Simulation summary

formula  space group  case  functional  remark  result  experiment
cadmium sulfate  Cmcm, no. 63  -  MACE-MPA-0 (machine-learned potential)  -  V/N 13.9 A^3/atom  CdSO4 (Pmn21): volume = 12.12 Å³/atom (diffraction)
Mg2STe  R3m  -  MS2  -  electron effective mass 0.27 m_e  -
platinum dioxide  -  2D slab, two stacked monolayers, same orientation, oxygen above deeper-lying oxygen  DFT (LDA)  -  EA 5.46 eV  -
TiS2  -  sheet, two layers, turned 180°, S over S  vdW-DF2  -  EA 5.94 eV  -
vanadium ditelluride  -  2D slab, two monolayers stacked with a 180° twist, tellurium above vanadium  DFT-PBE  -  total magnetic moment per atom 0.31 μ_B/atom  -
ordered Sc0.5Al0.5BN2  P3m1, no. 156  (2+2) SL  DFT-PBEsol  -  formation enthalpy -0.92 eV per atom  -
InGaB2P2Sb2  P3m1  1 + 1 superlattice  HSE06@PBE  -  computed bandgap 0.88 eV  -
HfTaCN  R3m, no. 160  -  DFT-r2SCAN  -  near-Fermi-level density of states (DOS, window half-width ≈ 0.4 eV) 0.286 states/eV per atom  -
RbO  Immm, no. 71  -  MACE-MPA-0+D3(BJ) (machine-learned potential)  -  V/N 22.3 A^3/atom  -
SnGe3  Pmn21  -  DFT-PBE  -  cell parameter a 4.213 angstrom; unit-cell parameter b 6.959 angstrom; c lattice constant 7.312 angstrom; density ρ 5.215 g/cm^3; mean distance to the closest neighbouring atom 2.535 angstrom; mean separation ⟨d⟩ between germanium and its 4 closest neighbors 2.567 angstrom  -
Al3Ga3Sb2As4  Pm, no. 6  (1+1) SL  DFT-r2SCAN  doubtful: the gap is so narrow that the bands may be inverted  electron effective mass 0.06 m_e  -
ordered In0.5Ga0.5S0.5Se0.5  -  2D slab, two monolayers stacked with a 180° twist, selenium above gallium  HSE06@PBE  doubtful  EA 4.42 eV  -